Calculated properties

With GW (G0W0@r2SCAN), we obtain for MgZnGa2Al2O8 (No. 44) (-1% biaxial strain parallel to (001)) a calculated minimum vertical band gap of 6.205 eV and a 50th-percentile optical transition energy of 14.24 eV. With r²SCAN, we obtain for lead metastannate (PbSnO3) (No. 221) (keeping the PbTiO3 lattice) a calculated minimum vertical band gap of 3.513 eV. Experiment gives unstrained PbSnO3 (Fd-3m) a band gap of 2.8 eV (powder, UV-vis diffuse reflectance). With HSE, we obtain for β-tridymite silica (No. 194) (+3.6% shear, axes [1-100] and [0001]) an electron band mass of 0.60 mₑ. In the lab, SiO2 (amorphous) shows an electron mass of 0.5 m_e (film, tunnelling effective mass, thermally grown thin oxide, Fowler-Nordheim tunnelling). Calculations on HfZr2Co9 (No. 166) (-1% biaxial strain parallel to (0001)) with MACE-MPA-0 (machine-learned potential) yield a V/N of 13 Å3/atom. Calculations on C9H7N5 (No. 2) with HSE06+D3 yield a d_max from H to its first coordination shell of 1.088 Å. With SOGGA11, we obtain for Zn2Pb2SSe3 (No. 156) an E_f of -0.4 eV per atom. With HSE, we obtain for ScAlPAs (No. 8) a threshold energy for strong absorption (10 per micrometer) of 1.724 eV, a power reflection coefficient at 589 nm of 40.90 %, a n at 589 nm of 4.399, a k (589 nm) of 0.789, a n at 193 nm of 1.772 and a k (193 nm) of 2.385. With BLYP, we obtain for Sr2SnP2 (No. 71) a calculated energy gap of 0.0 eV. Calculations on MnFeF6 (No. 148) (keeping the MnNiF6 lattice) with HSE yield a highest spin magnetic moment among all atomic sites of 4.356 μ_B. Calculations on Ag2LiSbSe4 (No. 121) with r²SCAN yield a Voigt–Reuss–Hill shear modulus of 10.18 GPa, a Young's modulus (Voigt–Reuss–Hill average) of 27.95 GPa, an elastic stiffness constant C11 of 41.79 GPa, an elastic stiffness constant C12 of 30.25 GPa and an elastic stiffness constant C13 of 34.46 GPa. With r²SCAN, we obtain for CaB4O7 (Cmcm) (+1.2% biaxial strain in the (001) plane) an orientationally averaged effective hole mass (harmonic average) of 2.790 mₑ, a strain energy per atom of 2.877 meV/atom and an avg. in-plane stress (+ = tension) of 5.000 GPa. With rVV10, we obtain for C20F18 (C2) (remark: doubtful) an electron band mass of 7.81 mₑ. Calculations on CoIn6 (No. 123) (-2% uniaxial strain parallel to [100]) with PBEsol+DMFT yield a largest lasting magnetic moment of any d shell in the paramagnetic regime of 0.330 μ_B, a maximum instantaneous local moment of a d shell of 1.422 μ_B and an effective mass enhancement of 1.278. Calculations on Ti3ZrS3Se5 (No. 8) with rev-vdW-DF2 yield a density of states within about 0.4 eV of the Fermi energy of 0.319 states/eV per atom. With SevenNet-0 (machine-learned potential), we obtain for Mn7Pt (No. 123) (remark: not the ground state) a Voigt–Reuss–Hill shear modulus of 47.29 GPa, a Young's modulus (Voigt–Reuss–Hill average) of 130.1 GPa, an elastic stiffness constant C11 of 211.3 GPa, an elastic stiffness constant C12 of 169.7 GPa, an elastic stiffness constant C13 of 165.2 GPa and an elastic stiffness constant C33 of 170.8 GPa. With DD-RSH-CAM, we obtain for Rb4ZrTiBi4 (No. 23) a calculated minimum vertical band gap of 0.709 eV. Calculations on NbFe2 (No. 227) with MN15-L yield a density of states within about 0.2 eV of the Fermi energy of 0.880 states/eV per atom, a spin polarisation near the Fermi level of 15.99 % and a highest spin magnetic moment among all atomic sites of 2.835 μ_B. With vdW-DF-C09, we obtain for RuCo2Ni2Si10 (No. 160) a density of states within about 0.4 eV of the Fermi energy of 0.275 states/eV per atom. With revTPSS, we obtain for MgCd2HgS4 (I-42m) an orientationally averaged effective hole mass (harmonic average) of 0.470 mₑ and a 50th-percentile optical transition energy of 5.662 eV. Calculations on PrMgPO (No. 166) with r²SCAN yield a highest spin magnetic moment among all atomic sites of 1.853 μ_B. Calculations on Y4SiO8 (C2/m) with MACE-MPA-0 (machine-learned potential) yield a lowest zone-center optical phonon frequency (negative if imaginary) of -416.3 1/cm. With GGA-PBEsol, we obtain for Be2Cd3Se4Te (No. 44) an electron band mass of 0.10 mₑ. With HSE, we obtain for CoNiPt2 (No. 187) a density of states within about 0.2 eV of the Fermi energy of 0.550 states/eV per atom, a spin polarisation near the Fermi level of -45.42 % and a highest spin magnetic moment among all atomic sites of 2.382 μ_B. With HSE, we obtain for Mn2Ni2Au (No. 127) (keeping the Ti2Ni2Au lattice) a total magnetic moment per atom of 1.9 Bohr magnetons per atom.